We ran DFT (r2SCAN) on an As-on-O substitution (site 3 of 8) in SiO₂ (P1) (1 in every 16 substituted) (remark: doubtful: it includes the strain energy of another functional's geometry) and found that its energy of substitution is 6.50 eV.

We ran SevenNet-l3i5 (machine-learned potential) on the (110) surface of Ba2YTaO6 (Fm-3m) (8.9 Å film) and found that its surface energy σ is 1.22 J m⁻².

When a nanosheet of α-SnSe (2-layer-thick film) is calculated with rev-vdW-DF2, the electron affinity (EA) is 3.74 eV. In experiments on SnSe (orthorhombic (GeS-type, Pnma)), the electron affinity is 4.03 eV ((100) face, photoemission plus optical absorption).

When an ilmenite CdSnO₃(0001) slab (thickness t = 9.9 Å) is calculated with DFT (LDA), the mean nearest-neighbour distance is 2.065 Å, the film thickness (nucleus to nucleus) is 7.831 Å and the shortest interatomic distance d_min is 2.022 Å.

When the (010) surface of Li2FeCoO4 (C2/m) (5.6 Å film) is calculated with DFT-PBEsol, the largest atomic spin magnetic moment is 3.261 μB.

When a Mg-on-Ga substitution in GaAl₅N₆ (P3m1) (1 in every 4 substituted) is calculated with PBEsol+D3(BJ), the theoretical width of the largest electronic gap close to EF is 3.553 eV and the theoretical E_LUMO − E_HOMO is 0.000 eV.

When a nanosheet of TaMoSe₄ (C2/m) (1L) is calculated with DFT (LDA), the electronic density of states near the Fermi level (within about 0.2 eV) is 0.596 states/eV per atom.

When a sheet of Sb4S3Se3 (Pmc21) (1 layer) is calculated with rev-vdW-DF2, the theoretical band gap is 1.02 eV. In experiments on Sb4S3Se3 (alloy, Pnma), the band gap is 1.33 eV (nanostructure, optical absorption).

We ran DFT-PBEsol on an In₂Sn(010) slab (C2/m) (thickness t = 6.7 Å) and found that its surface energy σ is 0.45 J m⁻².

When wurtzite AlAs (P6₃mc) is calculated with GFN1-xTB (tight binding), the volume is 21.7 Å³/atom. Experimentally, AlAs (F-43m) has a volume of 22.67 Å³/atom (diffraction).

When Br substituting for Te in Mg2STe (P3m1) (25% Br) is calculated with DFT-PBEsol, the theoretical width of the largest electronic gap close to EF is 1.167 eV and the theoretical E_LUMO − E_HOMO is 0.000 eV.

When a neutral Ca vacancy in Ca2Pd3Ge (R-3m) (24-atom cell, from the pure elements) is calculated with DFT-PBEsol, the E_f is 1.66 eV.

When neutral interstitial As in ordered InSb₀.₇₅As₀.₂₅ (P-43m) (supercell size: 32 atoms) is calculated with DFT (LDA), the theoretical E_LUMO − E_HOMO is 0.000 eV.

We ran DFT (r2SCAN) on Sr₅Ta₂Nb₂O₁₅ (P-3m1) and found that its electron effective mass m* is 0.77 m_e.

We ran GLLB-SC on GaAl2PAs2 (Imm2) and found that its theoretical Eg^dir is 2.620 eV.

We ran DFT (LDA) on an In₂SbBi(010) slab (P2₁/m) (thickness t = 9.7 Å) (remark: doubtful: it includes the strain energy of another functional's geometry) and found that its surface energy σ is 0.55 J m⁻².

We ran DFT-PBE on a neutral Ni monovacancy in CoNiSi₄ (P-1) (supercell size: 36 atoms) and found that its electronic density of states near the Fermi level (within about 0.4 eV) is 0.208 states/eV per atom.

We ran DFT-PBE on an InP(110) slab (thickness t = 4.2 Å) and found that its ionization energy is 5.41 eV. As measured, it has an ionisation energy of 5.85 eV ((110) face, photoemission).

We ran PET-OMAD-S (machine-learned potential) on a zinc-blende BP(110) slab (F-43m) (thickness t = 8.0 Å) and found that its surface energy σ is 2.25 J m⁻².

We ran r2SCAN+rVV10 on a neutral Ru monovacancy (next to 1 Ge, 6 Ru and 6 Si) in ordered RuGe₀.₂₅Si₀.₇₅ (R3) (32-atom host supercell, chemical potentials taken from the elemental phases) (remark: doubtful: it includes the strain energy of another functional's geometry) and found that its E_f is 1.59 eV.

We ran DFT-PBE on a face-centered cubic La(001) slab (thickness t = 15.3 Å) and found that its electronic density of states near the Fermi level (within about 0.2 eV) is 1.573 states/eV per atom.

We ran DFT-PBEsol on neutral antisite Si on the C sublattice (next to 3 Si and 1 Ti) in TiSiC₂ (P3m1) (supercell size: 36 atoms) and found that its mean outward displacement of first-shell atoms from the defect site is 0.317 Å and its max. displacement of host atoms is 0.628 Å.

When a NiCu(110) slab (C2/m) (thickness t = 9.5 Å) is calculated with MACE-MPA-0 (machine-learned potential), the surface energy σ is 2.08 J m⁻².

When ordered Rb₀.₅K₀.₅HInBP₂O₉ (P1) is calculated with LAK (remark: doubtful: it includes the strain energy of another functional's geometry), the E_form is -2.38 eV per atom.

When α-PbO2-type SnO2 (Pbcn) is calculated with PW91, the theoretical Eg^dir is 0.985 eV. Experiment gives SnO2 (Pbcn) a band gap of 3.74 eV (film, optical transmission).

We ran DFT-PBE on an ordered Zr₀.₅Ti₀.₅O₂(100) slab (C2/m) (thickness t = 6.1 Å) and found that its electron affinity (EA) is 4.07 eV.

When a neutral Ag monovacancy in Na₃Ag₂Cl₅ (Immm) (supercell size: 30 atoms) is calculated with PBE+D3, the largest atomic spin magnetic moment is 0.119 μB.

When Na (R-3m) is calculated with WC, the ρ0λ along c is 13.99 10⁻¹⁶ Ω m².

We ran DFT (LDA) on SrPbO₃ (Cmcm) and found that its theoretical band gap is 0.67 eV. Experiment gives SrPbO3 (Pnma) a band gap of 1.76 eV (optical).

When a sheet of GeC is calculated with RPBE+D3, the theoretical width of the largest electronic gap close to EF is 2.088 eV and the theoretical E_LUMO − E_HOMO is 2.088 eV.

When an IrCo₄(100) slab (C2/m) (thickness t = 7.3 Å) is calculated with revPBE, the electronic density of states near the Fermi level (within about 0.2 eV) is 1.343 states/eV per atom, the spin polarization near EF is -49.36 % and the largest atomic spin magnetic moment is 1.865 μB.

We ran HSE03 on an ordered RuGe₀.₅Si₀.₅(001) slab (P2₁) (thickness t = 9.5 Å) (remark: doubtful: the step to a band edge, which was taken from another method's bands, may not hold here) and found that its ionization energy is 4.82 eV.